Simulation summary

| Formula | Symmetry | Case | Functional | Remark | Calculated electronic band gap [eV] | experimental value |
|---|---|---|---|---|---|---|
| LiAgF2 | I-42d | - | DFT-PBE | - | 1.34 | - |
| In6P5As | Cm, No. 8 | +2% uniaxial strain along [001] | DFT-PBEsol | - | 0.32 | - |
| ordered GeS0.5Se0.5 | P21/m, No. 11 | -2.4% uniaxial strain along [100] | rev-vdW-DF2 | - | 0.77 | unstrained GeS0.5Se0.5 (alloy, Pnma): band gap 1.28 eV (optical absorption) |
| Mg2SiGeO6 | R3 | +0.5% biaxial strain in the (0001) plane | PBE0@PBE | - | 7.52 | - |
| TiO | Pm-3m | - | DFT-PBEsol | - | 0.00 | - |
| Ga3PAs2 | Imm2, No. 44 | - | B3LYP | - | 2.00 | - |
| FePt2Li | P4/mmm | on the lattice of FePt2Ni | rSCAN | - | 0.00 | - |
| MnCrTi2O6 | R3 | - | DFT-PBEsol | not the ground state | 0.00 | - |
| RbAgAu6S4 | Cm | - | PBE+D3 | - | 0.97 | - |
| ordered W0.25Mo0.75O3 | Pm, No. 6 | -1.2% uniaxial strain along [100] | HSE06@PBE | - | 2.63 | - |
| MoReS3Se | P3m1 | -0.5% biaxial strain in the (0001) plane | DFT-PBE | - | 0.00 | - |
| AlGa2As3 | I-4m2, No. 119 | - | HSE06@PBE | - | 1.63 | - |
| MgHgBr4 | - | sheet | HSE03 | - | 3.03 | - |
| Al2O3 | R3m | - | PBEsol+D3(BJ) | - | 4.09 | Al2O3 (phase not stated): band gap 8.7 eV (approximate value) |
| K2Zn6O7 | P42/mnm, No. 136 | -1.5% biaxial strain in the (100) plane | DFT-HSE06 | - | 2.50 | - |
| Hg2AsCl | P3m1, No. 156 | on the lattice of Cd2AsCl | DFT-PBE | - | 0.00 | - |
| TaVCN | R3m, No. 160 | - | DFT-PBEsol | - | 0.00 | - |
| GeSiO4 | C2221 | - | HSE06@PBE | - | 5.94 | - |
| ZrSi7C8 | R3m, No. 160 | - | GFN1-xTB (tight binding) | - | 0.71 | - |
| InGaAl2O6 | R3 | at 4 GPa | HSE06@PBE | - | 4.82 | - |
| MgSnO2 | P21/m, No. 11 | - | RPBE+D3 | - | 1.80 | - |
| HfSnSe4 | P-3m1, No. 164 | at 6 GPa | rev-vdW-DF2 | doubtful: the k-points may have missed a band edge, or a crossing of bands | 0.00 | - |
| wurtzite MgTe | P63mc | started as wurtzite | HSE06@PBE | - | 3.28 | band gap 3.49 eV (β, wurtzite, direct) |
| ordered W0.5Mo0.5SSe | - | 2D form | HSE06@PBE | - | 1.99 | - |
| antimony oxysulfide | P4/nmm, No. 129 | - | HSE06@PBE | - | 0.35 | - |
| Sn2CO6 | C222, No. 21 | - | RPBE | - | 1.68 | - |
| Cu3AsS4 | Pmn21 | -0.8% biaxial strain in the (001) plane | PBEsol+D3(BJ) | - | 0.00 | unstrained Cu3AsS4 (Pmn21): band gap 1.24 eV |
| gray selenium (Se) | - | -1.6% biaxial strain in the (0001) plane | optB88-vdW | - | 0.42 | unstrained Se (P3121): band gap 1.8 eV (0 K) |
| Pb2ZrNbO6 | P4/mmm, No. 123 | +3% uniaxial strain along [001], other dimensions held | PW91 | - | 0.00 | - |
| ZrSn3S8 | - | sheet | WC | - | 0.78 | - |
| lithium iodide | Fm-3m, No. 225 | - | B3LYP | - | 5.74 | band gap 5.9 eV |
| AlB2P3 | Cmcm | at 6 GPa | DFT-r2SCAN | - | 0.00 | - |